rutile MnF2 [P42/mnm] by r²SCAN -> largest site-resolved magnetic moment 4.22 Bohr magnetons, magnetization 0.00 T, magnetic energy difference ΔE = E_other − E_FM (lowest-energy other order) -32 meV per magnetic atom [measured: ordered moment 5.12 μB (for Mn, neutron powder diffraction)]
Co3Ga [P4/mmm] by r²SCAN -> largest site-resolved magnetic moment 2.19 Bohr magnetons, magnetization 1.30 T, abs((N_↑ − N_↓)/(N_↑ + N_↓)) at E_F 58 %, magnetic energy difference ΔE = E_other − E_FM (lowest-energy other order) 27 meV per magnetic atom
GeAsSe [P-3m1] by r2SCAN+D4 -> calculated band gap 0.00 eV
V3In2Sn5 [#42] by r²SCAN -> ρ 7.08 g cm⁻³, energy relative to the most stable decomposition products 223 meV per atom, cohesion energy 3.37 eV atom⁻¹, density of states at the Fermi level 0.61 per eV per atom
NdSc(BH4)6 [#202] by r2SCANh -> E_f -0.31 eV atom⁻¹
Li3BaCuTe3 [Pmm2], (100) surface by r2SCAN+rVV10 -> surface energy γ 0.50 J m⁻²
kotulskite (PdTe) [#194] by r²SCAN -> net magnetization 0.00 μB per atom
Fe2IrPd [#166] by r²SCAN -> B_0 213 GPa
MoMn2C2 [#63], (011) facet by r²SCAN -> surface energy γ 1.55 J m⁻²
Cu2Co5O8 [P2/m] by r2SCAN+U -> net magnetization per magnetic atom after relaxation of the spin directions 0.00 Bohr magnetons
Pt2TeO6 [#157] by r²SCAN -> calculated band gap 1.16 eV
Mg2VO3 [#70] by HSE06 -> calculated band gap 3.40 eV
NaMoRe2O6 [P-1] by r²SCAN -> volume 12.8 Å³ per atom
CsMnCdBi2 [#131] by r²SCAN -> ρ 6.81 g cm⁻³, cohesion energy 2.19 eV atom⁻¹, density of states at the Fermi level 0.278 per eV per atom
TiMn8Ir5 [Cmmm], (010) surface by r²SCAN -> work function φ 4.54 eV
Au2CmBr5 [#2] by r2SCAN+rVV10 -> volume 29.6 Å³ per atom
CuHgO2 [#14], start: HSE06 by spin-polarised G0W0 from HSE06 -> E(lowest unoccupied d) − E_CBM (G₀W₀/HSE06) 0.47 eV
LiAgGeO2 [#8], spin-unpolarized by r²SCAN -> volume 11.2 Å³ per atom
MnInO2(BO3) [P3] by r2SCAN+U -> largest site-resolved magnetic moment 2.74 Bohr magnetons, magnetization 0.00 T, magnetic energy difference ΔE = E_other − E_FM (lowest-energy other order) -9 meV per magnetic atom
CaBi2TeSe3 [#160] by r²SCAN -> calculated band gap 0.93 eV
Mn2VTe5 [#9] by r2SCAN+rVV10 -> E_f -0.47 eV atom⁻¹
Pt3Te [#139], spin-unpolarized by r2SCAN+rVV10 -> ρ 15.42 g cm⁻³, cohesion energy 5.32 eV atom⁻¹, density of states at the Fermi level 0.799 per eV per atom
MoMnRu6 [#187] by r²SCAN -> largest site-resolved magnetic moment 3.27 Bohr magnetons, magnetization 0.14 T, abs((N_↑ − N_↓)/(N_↑ + N_↓)) at E_F 6 %, magnetic energy difference ΔE = E_other − E_FM (lowest-energy other order) 22 meV per magnetic atom
CrVTe4 [#10] by r2SCAN+rVV10 -> volume 26.0 Å³ per atom